In4PAs2Sb [P-42m], neutral Sb_{P} defect, supercell size: 32 atoms; HSE06 hybrid DFT; theoretical largest gap near EF 0.367 eV; theoretical HOMO-LUMO gap 0.367 eV
orthorhombic magnesium germanium nitride, Pt_{Mg} defect, 1 out of 8; r2SCAN meta-GGA (remark: doubtful); theoretical largest gap near EF 0.955 eV; vs lab value: MgGeN2 (Pna21): band gap = 4.28 eV (film, optical transmittance)
post-perovskite magnesium metagermanate [Cmcm], In_{Ge} defect, doped with 16.7% indium; HSE06 hybrid DFT (remark: doubtful: the cell isn't fully relaxed); theoretical largest gap near EF 3.260 eV; theoretical HOMO-LUMO gap 0.133 eV; net spin magnetisation per cell 1 μ_B; largest local magnetic moment (spin contribution) 0.217 μ_B; vs lab value: undoped MgGeO3 (Pbca): optical gap = 5.68 eV (polycrystal, 295 K, diffuse reflectance)
In5Al2Sb7 [P1], neutral V_{In} defect (site 1 of 3), supercell size: 28 atoms; HSE06 hybrid DFT; theoretical largest gap near EF 0.602 eV; theoretical HOMO-LUMO gap 0.000 eV
Cd2SnSe4 [I-42m], Zn_{Cd} defect, 1 out of 10; r2SCAN+D3(BJ); theoretical largest gap near EF 1.471 eV; theoretical HOMO-LUMO gap 1.471 eV
InAl3B2As6 [P1], Ga_{Al} defect (site 2 of 3), 1 out of 6; HSE06 hybrid DFT; theoretical largest gap near EF 0.548 eV; theoretical HOMO-LUMO gap 0.548 eV
TeS [P212121]; GLLB-SC; theoretical largest gap near EF 1.580 eV; theoretical HOMO-LUMO gap 1.580 eV
CaTiP2O8 [C2/m], neutral P_{i} defect, supercell size: 36 atoms; DD-r2SCANH (remark: doubtful); theoretical largest gap near EF 2.886 eV
cubic aluminum nitride [F-43m], Ni_{Al} defect, 1 out of 27; CAM-B3LYP (remark: doubtful); theoretical largest gap near EF 5.788 eV; vs lab value: undoped AlN (zinc blende, F-43m): band gap = 5.34 eV (indirect)
zinc diarsenide (ZnAs2) [P21/c]; GW (G0W0@r2SCAN); theoretical largest gap near EF 0.933 eV; theoretical HOMO-LUMO gap 0.933 eV; vs lab value: band gap = 1.05 eV (monoclinic, exciton optical spectroscopy)
Ba3Mg2Cu2Sb4 [P-3m1], Rb_{Ba} defect (12-fold site), 1 out of 12; r2SCAN+D3(BJ)-ATM; theoretical largest gap near EF 0.294 eV; theoretical HOMO-LUMO gap 0.000 eV
HgAl2Po4 [I-4], Te_{Po} defect, 1 out of 20; r2SCAN meta-GGA; theoretical largest gap near EF 0.669 eV; theoretical HOMO-LUMO gap 0.669 eV
delafossite CuInO2 [R-3m], Ir substituting for Cu, 1 in 13; HSE06 hybrid DFT; theoretical largest gap near EF 0.981 eV; theoretical HOMO-LUMO gap 0.981 eV; net spin magnetisation per cell 2 μ_B; largest local magnetic moment (spin contribution) 1.240 μ_B
K2SrSnBr6 [R3], Te_{Br} defect (site 2 of 2), doped with 8.33% tellurium; GGA-PBEsol; theoretical largest gap near EF 2.487 eV; theoretical HOMO-LUMO gap 0.283 eV
Sn3GeS3Se5 [Pm]; HSE06+D3(BJ); theoretical largest gap near EF 1.082 eV; theoretical HOMO-LUMO gap 1.082 eV
Ga2AlPAs2 [P3m1], neutral V_{Ga} defect (site 1 of 4), supercell size: 48 atoms; HSE06 hybrid DFT (remark: doubtful: the moment doesn't fit the electron count, so bands are partly filled on this k-mesh); theoretical largest gap near EF 1.038 eV; theoretical HOMO-LUMO gap 0.000 eV; net spin magnetisation per cell 1.501 μ_B; largest local magnetic moment (spin contribution) 0.307 μ_B